Calculated properties

DFT (LDA) gives α-tin (Fd-3m, no. 227) a Voigt-Reuss-Hill Poisson ratio ν_VRH of 0.249, a hardness (Vickers, empirical estimate) of 4.154 GPa, an isotropic aggregate VP of 3.710 km s⁻¹, a transverse wave speed cT in a polycrystalline solid of 2.145 km s⁻¹ and a Debye characteristic temperature from elastic data of 221.1 K. When Sn (Fd-3m) is measured, the Debye temperature is 210 K (gray, calorimetric, low-temperature limit). When Sn (I41/amd) is measured, the longitudinal speed of sound is 3.32 km/s (polycrystal, 295 K) and the transverse speed of sound is 1.7 km/s (isotropic). When Sn (bct, I41/amd) is measured, the Vickers hardness is 5 kgf/mm², or 0.049 GPa (annealed). When Sn (beta (white tin), I41/amd) is measured, the Poisson's ratio is 0.33. DFT-PBE gives diamond (carbon) a Voigt-Reuss-Hill Poisson ratio ν_VRH of 0.074, a hardness (Vickers, empirical estimate) of 78.32 GPa, an isotropic aggregate VP of 17.95 km s⁻¹, a transverse wave speed cT in a polycrystalline solid of 12.18 km s⁻¹ and a Debye characteristic temperature from elastic data of 2213 K. In experiments on it, the Poisson's ratio is 0.07 (diamond, 298 K), the Vickers hardness is 10000 kgf/mm², or 98.067 GPa (diamond, natural), the longitudinal speed of sound is 17.5 km/s (diamond), the transverse speed of sound is 12.3 km/s (diamond, derived from measured elastic constants) and the Debye temperature is 2200 K (diamond, approximate).